Formula & Symmetry & Case & Functional & Result & expt. \\
\hline
Y2ScN3 & P-3m1 & interstitial H & the study of a defect (r²SCAN, against HSE06's band edges) & energy of formation of the defect with the Fermi energy at the gap centre, in the growth limit that favours it 0.34 eV & - \\
CeSb2 & Cmce & - & r²SCAN+rVV10 & theoretical density 7.25 g/cm3; decomposition energy (negative if stable) -20 meV per atom; E$_{coh}$ 4.26 eV per atom; density of states at the Fermi level 0.57 per eV per atom & - \\
LaSeF & P63/mmc & neutral La vacancy, La-rich & DFT (r2SCAN) & formation energy 11.15 eV & - \\
orthorhombic OsSe$_{2}$ (osmium diselenide) & Pnnm & - & DFT (r2SCAN) & formation energy per atom -0.26 eV per atom & OsSe2 (Pa-3): formation enthalpy -136 kJ/mol (powder, 298 K, torsion effusion decomposition pressures) \\
monoclinic Ca$_{3}$Ga$_{2}$O$_{6}$ & Pc & (100) surface & DFT (r2SCAN) & surface energy γ 0.72 J m-2 & - \\
orthorhombic AlGeMo & F222 & - & DFT (r2SCAN) & net magnetic moment μ 0.00 μB per atom & - \\
hexagonal CuSb$_{3}$Zr$_{5}$ & P6$_{3}$/mcm & (10-10) surface & DFT (r2SCAN) & work function Φ 4.11 eV & - \\
rhombohedral O$_{12}$ReSc$_{6}$ & R-3 & - & r²SCAN+rVV10 & volume 11.2 A^3/atom & - \\